{"compound": "NbTaO5", "space_group": "P2/m", "system": "[010] axis strained uniaxially by -1.5%", "method": "DFT-PBEsol", "theoretical VBM–CBM gap [eV]": 2.75}
{"compound": "ordered ZnS0.5Se0.5", "space_group": "P3m1", "system": "-1.5% equibiaxial strain in (0001)", "method": "Stillinger-Weber (force field)", "cell volume per atom [A^3/atom]": 21.0}
{"compound": "A15 V3Ge", "experiment": "volume 13.61 Å³/atom (diffraction)", "method": "SevenNet-l3i5 (machine-learned potential)", "cell volume per atom [A^3/atom]": 13.5}
{"compound": "GeBiSbS4", "space_group": "I-4m2", "method": "SevenNet-0 (machine-learned potential)", "E_form [eV atom⁻¹]": -0.18}